formula  symmetry  system  functional  remark  result  measured
tetragonal ScGa2AlN4  P-42m, No. 111  C atom occupying a N lattice site, C doping level: 6.25%  PBEsol  -  unit cell dimension a 4.590 angstrom; c 4.528 angstrom; average bond length at the dopant site (4 nearest neighbors) 2.030 angstrom; atomic volume change ΔΩ/Ω0 0.761 %  -
tetragonal LuN  I4/mmm, No. 139  Hf atom occupying a Lu lattice site, biaxial ε∥ = -0.8% on (001), 12.5% Hf  PBEsol  -  unit cell dimension a 3.296 angstrom; c 4.662 angstrom; average bond length at the dopant site (6 nearest neighbors) 2.272 angstrom; atomic volume change ΔΩ/Ω0 -1.107 %  -
trigonal SiC  P3m1, No. 156  N atom occupying a C lattice site (site 1 of 5), 1/20 substitution  PBE  -  unit cell dimension a 3.097 angstrom; c 12.64 angstrom; average bond length at the dopant site (4 nearest neighbors) 1.936 angstrom; atomic volume change ΔΩ/Ω0 -0.508 %  -
InScZnO4  R3m  Al substituting for In, 1 in 4  PBEsol  -  unit cell dimension a 3.357 angstrom; c 26.19 angstrom; average bond length at the dopant site (6 nearest neighbors) 2.018 angstrom; atomic volume change ΔΩ/Ω0 -2.923 %  -
rhombohedral FeBiSbTe4  R3m, No. 160  -  rev-vdW-DF2  -  unit cell dimension a 4.220 angstrom; c 40.62 angstrom; mass density 7.135 g/cm^3; nearest-neighbor distance averaged over all atoms 2.934 angstrom; mean interlayer d-spacing 13.54 angstrom  -
monoclinic Pt3SSe5  Cm, No. 8  -  r²SCAN+D3(BJ)  -  unit cell dimension a 12.33 angstrom; lattice parameter b 3.695 angstrom; c 8.298 angstrom  -
tetragonal Sr2TiNbO6  I4/m, No. 87  Y atom occupying a Sr lattice site, Y doping level: 12.5%  PBEsol  -  unit cell dimension a 5.546 angstrom; c 7.956 angstrom; average bond length at the dopant site (12 nearest neighbors) 2.714 angstrom; atomic volume change ΔΩ/Ω0 -0.842 %  -
Cd3Hg2Te5  Cm  Bi substituting for Cd (site 3 of 3), 1 in 9  PBE  doubtful  unit cell dimension a 8.220 angstrom; lattice parameter b 4.744 angstrom  -
triclinic InGa2AlAs4  P1, No. 1  Ge atom occupying a Ga lattice site (site 2 of 2), 1/8 substitution  LDA  -  unit cell dimension a 4.063 angstrom; lattice parameter b 7.027 angstrom; c 7.039 angstrom; average bond length at the dopant site (4 nearest neighbors) 2.471 angstrom; atomic volume change ΔΩ/Ω0 1.022 %  -
trigonal Sc2Ge2Se5  P-3m1, No. 164  -  rev-vdW-DF2  -  unit cell dimension a 3.913 angstrom; c 15.92 angstrom; mass density 4.955 g/cm^3; nearest-neighbor distance averaged over all atoms 2.718 angstrom; mean interlayer d-spacing 15.92 angstrom  -
rhombohedral InGa3Sb4  R3m, No. 160  -  PBE  -  unit cell dimension a 4.472 angstrom; c 43.84 angstrom  -
beta-BaZrP2O8  -  Ge atom occupying a P lattice site, 1/6 substitution  PBEsol  -  unit cell dimension a 5.342 angstrom; c 7.426 angstrom; average bond length at the dopant site (4 nearest neighbors) 1.747 angstrom; atomic volume change ΔΩ/Ω0 1.613 %  -
TiVC2  R-3m  -  PBE  -  unit cell dimension a 3.000 angstrom; c 14.74 angstrom  -
trigonal HfZr2N3  P-3m1, No. 164  O atom occupying a N lattice site (site 4 of 4), 1/18 substitution  PBE  -  unit cell dimension a 3.178 angstrom; c 16.45 angstrom; average bond length at the dopant site (6 nearest neighbors) 2.328 angstrom; atomic volume change ΔΩ/Ω0 0.021 %  -
orthorhombic Pd3Ag2CuSn2  Pmm2, No. 25  As atom occupying a Sn lattice site (site 1 of 2), As doping level: 25%  r2SCAN  -  unit cell dimension a 4.649 angstrom; lattice parameter b 5.802 angstrom; c 4.841 angstrom; average bond length at the dopant site (12 nearest neighbors) 2.832 angstrom; atomic volume change ΔΩ/Ω0 -1.130 %  -
cubic MgCuAl4O8  F-43m, No. 216  -  PBEsol  -  unit cell dimension a 8.097 angstrom  -
rhombohedral Hf2ZrCN  R3m, No. 160  B atom occupying a C lattice site, B doping level: 25%  PBE  -  unit cell dimension a 3.298 angstrom; c 23.70 angstrom; average bond length at the dopant site (6 nearest neighbors) 2.332 angstrom; atomic volume change ΔΩ/Ω0 1.231 %  -
LiFeP  P4/nmm  Co substituting for Fe, 1 in 8  r2SCAN  -  unit cell dimension a 3.671 angstrom; c 5.829 angstrom; average bond length at the dopant site (4 nearest neighbors) 2.200 angstrom; atomic volume change ΔΩ/Ω0 -0.279 %  -
AuCrS2  R-3m  -  PBE  -  unit cell dimension a 3.552 angstrom; c 21.35 angstrom; mass density 6.684 g/cm^3; nearest-neighbor distance averaged over all atoms 2.334 angstrom; shortest interatomic distance d_min 2.312 angstrom  a = 3.502, c = 21.531 Å (powder X-ray diffraction)
monoclinic In2GaAlAs4  Cm, No. 8  -  PBE  -  unit cell dimension a 7.301 angstrom; lattice parameter b 4.218 angstrom; c 14.01 angstrom; mass density 4.892 g/cm^3; nearest-neighbor distance averaged over all atoms 2.533 angstrom; average distance d_avg from As to the 4 nearest atoms 2.586 angstrom  -
monoclinic Pb2Ge2Se3Te3  Cm, No. 8  -  LDA  -  unit cell dimension a 18.80 angstrom; lattice parameter b 4.056 angstrom; c 7.094 angstrom; mass density 7.444 g/cm^3; nearest-neighbor distance averaged over all atoms 2.747 angstrom; lattice parameter β (conventional cell) 103.4 deg  -
rhombohedral Al2O3  R-3, No. 148  In atom occupying an Al lattice site (site 1 of 3), 1/16 substitution  LDA  -  unit cell dimension a 4.847 angstrom; c 13.40 angstrom; average bond length at the dopant site (6 nearest neighbors) 2.087 angstrom; atomic volume change ΔΩ/Ω0 3.394 %  -
MgFeF4  Cmmm  -  PBEsol  -  unit cell dimension a 6.673 angstrom; lattice parameter b 6.826 angstrom; c 3.018 angstrom; mass density 3.772 g/cm^3; nearest-neighbor distance averaged over all atoms 1.994 angstrom; shortest interatomic distance d_min 1.981 angstrom  -
dolomite-type MgCdC2O6  R-3, No. 148  Ca atom occupying a Mg lattice site, 1/4 substitution  r2SCAN  -  unit cell dimension a 4.842 angstrom; c 15.85 angstrom; average bond length at the dopant site (6 nearest neighbors) 2.284 angstrom; atomic volume change ΔΩ/Ω0 3.998 %  -